DFT results

Calculations on fcc ruthenium metal with DFT-PBE yield an elastic modulus C$_{44}$ of 245.5 GPa, a ν$_{H}$ of 0.249, a polycrystalline longitudinal sound velocity of 6.783 km s⁻¹, a polycrystalline transverse sound velocity of 3.923 km s⁻¹ and a Debye characteristic temperature from elastic data of 538.6 K. When Ru (P63/mmc) is measured, the longitudinal speed of sound is 6530 m/s and the Debye temperature is 600 K (0 K). When Ru (hcp, P63/mmc) is measured, the Poisson's ratio is 0.25 (298 K, annealed) and the transverse speed of sound is 3740 m/s.

With Stillinger-Weber (force field), we obtain for Cd3SSeTe (P3m1) an elastic modulus C$_{44}$ of 26.49 GPa, a ν$_{H}$ of 0.268, a polycrystalline longitudinal sound velocity of 3.948 km s⁻¹, a polycrystalline transverse sound velocity of 2.224 km s⁻¹ and a Debye characteristic temperature from elastic data of 240.8 K.

Calculations on Nb4VN5 (P-6m2) with PET-OMat-S (machine-learned potential) yield an elastic modulus C$_{44}$ of 184.5 GPa.

With PET-OMAD-S (machine-learned potential), we obtain for ZnGeN2 (R3m) an elastic modulus C$_{44}$ of 68.35 GPa, a ν$_{H}$ of 0.289, a polycrystalline longitudinal sound velocity of 6.613 km s⁻¹, a polycrystalline transverse sound velocity of 3.604 km s⁻¹ and a Debye characteristic temperature from elastic data of 530.3 K.

Calculations on trigonal tellurium with CHGNet 0.3.0 (machine-learned potential) (remark: doubtful: it relaxed to a cell whose proportions differ from the given one's by over 8%) yield an elastic modulus C$_{44}$ of 3.34 GPa, a ν$_{H}$ of 0.417, a polycrystalline longitudinal sound velocity of 2.078 km s⁻¹, a polycrystalline transverse sound velocity of 0.783 km s⁻¹ and a Debye characteristic temperature from elastic data of 78.48 K. In the lab, Te (P3121) shows a C44 of 32.7 GPa (trigonal, single crystal, 298 K), a Poisson's ratio of 0.33 (hexagonal), a longitudinal speed of sound of 2610 m/s, or 2.61 km/s (hexagonal, 293 K), a transverse speed of sound of 1.41 km/s (polycrystal, 98% dense, ultrasonic pulse-echo) and a Debye temperature of 153 K (low-temperature value).

Calculations on BiPTe$_{2}$ (P3m1, no. 156) with MACE-MPA-0+D3(BJ) (machine-learned potential) yield an elastic modulus C$_{44}$ of 18.65 GPa, a ν$_{H}$ of 0.353, a polycrystalline longitudinal sound velocity of 2.934 km s⁻¹, a polycrystalline transverse sound velocity of 1.399 km s⁻¹ and a Debye characteristic temperature from elastic data of 153.9 K.

With PET-MAD-S 1.6+D3(BJ) (machine-learned potential), we obtain for InAl$_{2}$Sb$_{3}$ (I$\bar{4}$m2, no. 119) an elastic modulus C$_{44}$ of 32.12 GPa.

Calculations on ilmenite-type MnNiO$_{3}$ with DFT-PBE yield an elastic modulus C$_{44}$ of 95.97 GPa, a maximum spin magnetic moment on a single atom of 2.251 μ_B, a ν$_{H}$ of 0.280, a polycrystalline longitudinal sound velocity of 7.540 km s⁻¹, a polycrystalline transverse sound velocity of 4.166 km s⁻¹ and a Debye characteristic temperature from elastic data of 653.7 K. When it is measured, the ordered moment is 2.2 μB (for Mn, neutron diffraction).

With PET-OMAD-S (machine-learned potential), we obtain for TaNb$_{3}$N$_{4}$ (P$\bar{6}$m2, no. 187) an elastic modulus C$_{44}$ of 183.4 GPa, a ν$_{H}$ of 0.239, a polycrystalline longitudinal sound velocity of 7.434 km s⁻¹, a polycrystalline transverse sound velocity of 4.354 km s⁻¹ and a Debye characteristic temperature from elastic data of 653.0 K.

Calculations on HgCdSe$_{2}$ (P3m1, no. 156) with DFT-PBEsol yield an elastic modulus C$_{44}$ of 11.93 GPa, a ν$_{H}$ of 0.375, a polycrystalline longitudinal sound velocity of 3.206 km s⁻¹, a polycrystalline transverse sound velocity of 1.435 km s⁻¹ and a Debye characteristic temperature from elastic data of 157.5 K.

Calculations on GeSi3 (P-4m2) with PET-OMat-S (machine-learned potential) yield an elastic modulus C$_{44}$ of 69.04 GPa, a ν$_{H}$ of 0.211, a Vickers hardness (empirical model) of 8.643 GPa, a polycrystalline longitudinal sound velocity of 7.120 km s⁻¹, a polycrystalline transverse sound velocity of 4.309 km s⁻¹ and a Debye characteristic temperature from elastic data of 512.9 K.

Calculations on InGaAl2Sb4 (P-4m2, No. 115) with MACE-MPA-0+D3(BJ) (machine-learned potential) yield an elastic modulus C$_{44}$ of 31.81 GPa, a ν$_{H}$ of 0.315, a Vickers hardness (empirical model) of 3.492 GPa, a polycrystalline longitudinal sound velocity of 4.144 km s⁻¹, a polycrystalline transverse sound velocity of 2.154 km s⁻¹ and a Debye characteristic temperature from elastic data of 230.4 K.

Calculations on FeScO$_{3}$ (R32, no. 155) with MACE-MPA-0 (machine-learned potential) (remark: not the ground state) yield an elastic modulus C$_{44}$ of 66.63 GPa.

With EAM (force field), we obtain for PtCoPd (I4mm) an elastic modulus C$_{44}$ of 97.32 GPa, a ν$_{H}$ of 0.367, a polycrystalline longitudinal sound velocity of 4.742 km s⁻¹, a polycrystalline transverse sound velocity of 2.175 km s⁻¹ and a Debye characteristic temperature from elastic data of 305.9 K.

With MACE-MPA-0+D3(BJ) (machine-learned potential), we obtain for Al$_{4}$Te$_{2}$SeS (P3m1, no. 156) an elastic modulus C$_{44}$ of 10.10 GPa and a ν$_{H}$ of 0.268.

With PET-OMat-S (machine-learned potential), we obtain for Zn$_{6}$SSe$_{2}$Te$_{3}$ (P3m1, no. 156) an elastic modulus C$_{44}$ of 20.56 GPa.